With r2SCAN+rVV10, we obtain for Zn2VO3(AsO4) (P-3) (NM calculation) a density of 4.86 g/cm³ and a cohesive energy of 4.68 eV/atom.
With r²SCAN, we obtain for CoGa2 (P4/mmm) a volume of 14.6 Å³ per atom.
With r²SCAN, we obtain for Ti2Fe2NiSi (Cmcm) a density of 6.39 g/cm³, a cohesive energy of 5.15 eV/atom and a states at Fermi level of 0.785 per eV per atom.
Calculations on cristobalite-like germanium diselenide (I-42d) with r²SCAN yield an electronic permittivity by r2SCAN of 6.93.
Calculations on NaCa3Mn8O16 (Pm) with r2SCAN+U (remark: the magnetic order is undecided) yield a net moment of 1.11 μB per atom.
With r2SCANh, we obtain for PbZrO4 (P2/c) a theoretical least direct gap of 3.38 eV, a density of 7.73 g/cm³ and an energy above competing phases of 34 meV/atom.
Calculations on ThPdAuSi2 (I-4m2) with r²SCAN yield a volume of 18.4 Å³ per atom.
With HSE06, we obtain for Na2Li2Sr2CaSi2N6 (Cm) a theoretical least direct gap of 3.46 eV and a theoretical band gap with spin-orbit coupling of 3.24 eV.
With r2SCAN+U, scaled to measurement, we obtain for CaGa2O4 (calcium gallate) (Fd-3m) an energy of Mn²⁺'s emission from r2SCAN+U of 2.42 eV.
With r²SCAN, we obtain for ThTiN2 (Pmmn) a volume of 13.5 Å³ per atom.
With r2SCAN+rVV10, we obtain for CaLa3Ga4 (Pmmn) a shear modulus of 18 GPa and a Young's modulus of 47 GPa.
With r²SCAN, we obtain for ordered Ba0.5Sr0.5C2 (C2) a volume of 21.2 Å³ per atom.
Calculations on InCrO3 (Pnma) with r2SCAN+U yield a theoretical band gap of 1.99 eV.
With r²SCAN, we obtain for Y3IrO (Cmcm) an energy of formation of -1.68 eV per atom.
With r2SCAN+U, we obtain for Ga2Mo3O12 (gallium molybdate) (P2/c) a volume of 11.1 Å³ per atom.
With HSE06, we obtain for CuZn2AlS4 (I-42m) an energy of formation of -0.98 eV per atom.
Calculations on Cu5Al5SiO12 (Pm) with r2SCAN+U+rVV10 yield an energy of formation of -2.42 eV per atom.
Calculations on LiPtRhO4 (P4_122) with r²SCAN yield an energy of formation of -1.14 eV per atom.
Calculations on NaTaWO6 (C2/c) with HSE06 yield a theoretical least direct gap of 3.44 eV and a density of 6.72 g/cm³.
Calculations on TlIn11Si12Se36 (P321) with HSE06+D3 yield a volume of 23.6 Å³ per atom.
Calculations on Mg7Ge9O24 (P2) with HSE06 yield a theoretical band gap of 2.66 eV.
With r²SCAN, we obtain for Pd2AuAl (I4/mmm) a density of 11.92 g/cm³, an energy above competing phases of 73 meV/atom, a cohesive energy of 4.36 eV/atom and a states at Fermi level of 0.24 per eV per atom.
In experiments on SrWO4 (scheelite, I41/a), the bulk modulus is 63 GPa (powder, ADXRD in diamond-anvil cell). Calculations on SrWO4 (strontium tungstate) (P2_1/c) with r2SCAN+rVV10 yield a bulk modulus of 59 GPa.
Calculations on α-mercuric chromate with r²SCAN yield an energy of formation of -1.32 eV per atom.